Simulation summary

α-PbO2-type stannic oxide (ε_[100] = -0.75%, uniaxial) was studied in PBEsol, where its mean atomic volume equals 11.9 Å^3/atom. In the lab, unstrained SnO2 (P42/mnm) shows a volume of 11.97 Å³/atom (diffraction).